WMo<sub>2</sub>Co<sub>2</sub> (I4mm, No. 107) | r2SCAN | volume: 13.7 Å3/atom
Ta<sub>3</sub>B<sub>4</sub> (Immm, No. 71) | RPA@r²SCAN | ΔE<sub>f</sub>: -0.80 eV atom⁻¹
C<sub>4</sub>H<sub>5</sub>BrN<sub>2</sub>O (P-1, No. 2), at 2 GPa | r²SCAN+D4 | reciprocal of the direction-averaged inverse hole effective mass: 2.614 m_0
Te<sub>2</sub>Se (P6<sub>3</sub>mc, No. 186), -1.5% uniaxial strain along [0001] | r²SCAN+D3(BJ) | electron effective mass: 0.12 m_0
SnGe<sub>4</sub>S<sub>3</sub>Te<sub>2</sub> (R3m, No. 160), +0.8% biaxial strain in the (0001) plane | PBEsol | volume: 23.0 Å3/atom
CO<sub>2</sub> (Pa-3, No. 205) | LDA | electron effective mass: 0.74 m_0
Ti<sub>5</sub>Au (P4/mmm, No. 123) | r2SCAN | electronic density of states near the Fermi level (within about 0.2 eV): 1.104 states/eV per atom
AgAlGeO<sub>4</sub> (I-4, No. 82), -1.2% biaxial strain in the (001) plane | DD-PBE0 | theoretical electronic band gap: 3.20 eV
NbP2 (C2/m), +2% biaxial strain in the (001) plane | HSE03 | E(ε) − E(0): 13.90 meV atom⁻¹ | mean in-plane normal stress in the tension-positive convention: 6.057 GPa
Sb<sub>2</sub>AsTe (C2/m, No. 12), P2/m order with 50% unlike pairs | r2SCAN | volume: 27.7 Å3/atom
C6H4BrNO (P21/c), at 6 GPa | r²SCAN+D3(BJ)-ATM | electron effective mass: 2.38 m_0
Li2GeTe3 (Cc) | AK13 | electron effective mass: 0.63 m_0
Na3FeO4 (I4/mmm) | MACE-MPA-0 (machine-learned potential) (remark: not the ground state) | wavenumber of the lowest-lying optical phonon at the Brillouin zone centre (negative if imaginary): -151.8 cm-1
Zr4Co3NiSi4 (I-42m), +1.5% biaxial strain in the (001) plane | SevenNet-0 (machine-learned potential) | E(ε) − E(0): 5.634 meV atom⁻¹ | mean in-plane normal stress in the tension-positive convention: 3.610 GPa
Na<sub>2</sub>PdS<sub>2</sub> (Cmc2<sub>1</sub>, No. 36) | PBEsol | bulk modulus B: 42 GPa
HfZrMo<sub>4</sub>O<sub>16</sub> (C2, No. 5), at 20 GPa | r2SCAN | lattice parameter a: 11.34 Å | unit-cell edge length b: 7.200 Å | c lattice constant: 7.135 Å | ρ: 6.161 g/cm^3 | average distance from each atom to its closest neighbor: 1.804 Å | minimum first-shell coordination distance d<sub>min</sub> of Hf: 2.053 Å
CuAgCdSiSe2Te2 (C2) | r2SCAN (remark: doubtful) | reciprocal of the direction-averaged inverse hole effective mass: 0.244 m_0
GeZr3O8 (P-4m2) | PBEsol | volume: 10.9 Å3/atom [lab value: GeZr3O8 (I-42m): volume = 10.91 Å³/atom (diffraction)]
Ir<sub>2</sub>RhCu<sub>21</sub> (P2/m, No. 10) | EV93 | electronic density of states near the Fermi level (within about 0.4 eV): 0.497 states/eV per atom
Ga<sub>2</sub>AlN<sub>2</sub>P (P6<sub>3</sub>mc, No. 186), -3% uniaxial strain along [1-100] | HSE06 | electronic density of states near the Fermi level (within about 0.4 eV): 0.033 states/eV per atom
CuIrSnSe4 (Imma) | optB88-vdW (remark: doubtful: it includes the strain energy of another functional's geometry) | ΔE<sub>f</sub>: -0.26 eV atom⁻¹
ordered GeSe<sub>0.5</sub>Te<sub>0.5</sub> (Cm, No. 8), -1.5% biaxial strain in the (001) plane | PBEsol | E(ε) − E(0): 2.906 meV atom⁻¹ | mean in-plane normal stress in the tension-positive convention: -1.264 GPa
Bi<sub>2</sub>S<sub>2</sub>Se (Pnnm, No. 58) | PET-OMAD-S+D3(BJ) (machine-learned potential) | ΔE<sub>f</sub>: -0.38 eV atom⁻¹
ordered Zr<sub>0.25</sub>Ti<sub>0.75</sub>O<sub>2</sub> (Pm, No. 6), +2.4% uniaxial strain along [010] | SG4 | electron effective mass: 2.87 m_0